{"compound": "B2NP", "space_group": "P-4m2, no. 115", "system": "pressure: 4 GPa", "method": "DD-RSH-CAM", "calculated Eg [eV]": 2.12}
{"compound": "Li2RbAsBr6", "space_group": "R-3, no. 148", "method": "hybrid DFT (HSE06)", "calculated Eg [eV]": 3.93}
{"compound": "Mo4Cu", "space_group": "P-1", "method": "DFT (PBEsol)", "calculated Eg [eV]": 0.00}
{"compound": "GeS2", "space_group": "P21", "method": "hybrid DFT (HSE06)", "calculated Eg [eV]": 2.97, "measured": "GeS2 (amorphous): optical gap 3.2 eV (298 K, approximate)"}
{"compound": "indium gallium aluminum antimonide (In2GaAlSb4)", "space_group": "Amm2, no. 38", "method": "DFT (r2SCAN)", "calculated Eg [eV]": 0.24}
{"compound": "Pb2Ag4S2Te3Se", "space_group": "P1, no. 1", "system": "using the Ag4Sn2S2Te3Se cell parameters", "method": "DFT-LDA", "calculated Eg [eV]": 0.00}
{"compound": "strontium zinc gallium silicide (SrZn2GaSi)", "space_group": "I4mm, no. 107", "system": "under uniaxial strain of +1.6% in the [100] direction", "method": "hybrid DFT (HSE06)", "calculated Eg [eV]": 0.00}
{"compound": "Mn-Au-Ga compound MnAu2Ga", "space_group": "Fm-3m, no. 225", "system": "under uniaxial strain of +1.2% in the [110] direction", "method": "SCAN+rVV10", "calculated Eg [eV]": 0.00}
{"compound": "gallium aluminum nitride (GaAl3N4)", "space_group": "P-43m, no. 215", "system": "-0.75% (001) biaxial strain", "method": "DFT-LDA", "calculated Eg [eV]": 3.33, "measured": "Al0.75Ga0.25N (alloy, wurtzite, P63mc): band gap 5.25 eV (film, 300 K, deep-UV photoluminescence)"}
{"compound": "Co2Sn3Ge", "space_group": "Pn-3m", "method": "hybrid DFT (HSE06)", "calculated Eg [eV]": 0.00}
{"compound": "Ni-Au-Ag-In compound NiAu2AgIn", "space_group": "P3m1, no. 156", "method": "DFT-LDA", "calculated Eg [eV]": 0.00}
{"compound": "Y-Cu-Zn compound Y2Cu3Zn", "space_group": "Cm, no. 8", "method": "DFT (r2SCAN)", "calculated Eg [eV]": 0.00}
{"compound": "Ga4Al3P3Sb4", "space_group": "R3m", "system": "+6.75% shear strain between [0001] and [1-100]", "method": "HISS", "calculated Eg [eV]": 0.47}
{"compound": "gold vanadium oxide (AuVO3)", "space_group": "R-3, no. 148", "method": "BLYP", "calculated Eg [eV]": 0.48}
{"compound": "BaTiO3", "space_group": "Amm2", "system": "+4.5% shear strain between [010] and [001]", "method": "hybrid DFT (HSE06)", "remark": "doubtful: the cell may not be fully relaxed", "calculated Eg [eV]": 3.35, "measured": "unstrained BaTiO3 (tetragonal, P4mm): band gap 3.2 eV (approximate)"}
{"compound": "BiTaO4 (bismuth tantalate)", "space_group": "I41/amd, no. 141", "method": "DFT (PBEsol)", "calculated Eg [eV]": 2.80, "measured": "BiTaO4 (P-1): band gap 3.06 eV (powder, UV-vis diffuse reflectance)"}